r2SCAN+rVV10 run on SiP2OF2 [P-1] finished: cell volume per atom = 16 Å3/atom
r2SCAN+rVV10 run on CsIF₂ [P4/mmm, No. 123] finished: formation energy = -2.0 eV/atom
r²SCAN run on HfGeTe [P4/nmm, No. 129] finished: cell volume per atom = 21 Å3/atom [experiment: volume = 21.22 Å³/atom (diffraction)]
r²SCAN run on Pt₄Sr₄GeP₃ [P2₁, No. 4] finished: cell volume per atom = 22 Å3/atom
r2SCAN+rVV10 run on Y2IrGe2 [C2/m] finished: formation energy = -1.0 eV/atom
r²SCAN run on TiZr₃NaN₅ [C2/m, No. 12] finished: ρ = 5.97 g/cm³, atomization energy per atom = 6.39 eV/atom, total density of states (TDOS) at E_F = 0.218 per eV per atom
r2SCAN, for the best-conducting or the mean polarisation run on Li₄H₃ [P4/mmm, No. 123] finished: photon energy at which the imaginary part of the interband dielectric function reaches 1 (highest-conductivity polarization or polarization average) = 1.24 eV, first plasmon energy E_p (best-conducting or mean polarisation) = 1.22 eV
r²SCAN run on Sr2La2Sb3 [I213] finished: formation energy = -1.3 eV/atom
r²SCAN run on CsTl(NO3)2 [R3m] (remark: without LO-TO splitting) finished: highest optical phonon frequency at Γ = 1377 cm^-1
r²SCAN run on InPdCa [Pnma, No. 62] finished: net magnetic moment μ = 0.0 Bohr magnetons per atom
r2SCAN, for the best-conducting or the mean polarisation run on L10 RhTi finished: first plasmon energy E_p (best-conducting or mean polarisation) = 11.86 eV
r²SCAN run on TmPb₂SbO₆ [C2/c, No. 15] finished: cell volume per atom = 14 Å3/atom
r²SCAN run on Li3PdTl2 [P4/mmm] finished: ρ = 8.36 g/cm³, atomization energy per atom = 2.47 eV/atom, total density of states (TDOS) at E_F = 0.30 per eV per atom
r²SCAN run on Li8GeO6 [P63cm] finished: max. k_t² = 0.3 %, maximum longitudinal piezoelectric strain coefficient = 1.0 pC/N, largest e_33 over all crystal orientations = 0.17 C/m², highest e31,f of a substrate-clamped film = 0.05 C/m², piezoelectric voltage coefficient g_33 along the direction of its maximum = 16.2 mV m/N, maximum piezoelectric energy-harvesting FOM (e31,f)²/(ε_0ε_r) = 0.0 GPa
r²SCAN run on IrLiSb [P4/nmm, No. 129] finished: ρ = 9.65 g/cm³, E_hull (compound itself excluded from the hull) = -1 meV atom⁻¹, atomization energy per atom = 4.21 eV/atom, total density of states (TDOS) at E_F = 0.46 per eV per atom
r2SCAN, of the electrons alone, at long wavelengths run on ScAcO₃ [Pnma, No. 62] finished: real part of the refractive index = 2.124, optical anisotropy Δn = 0.023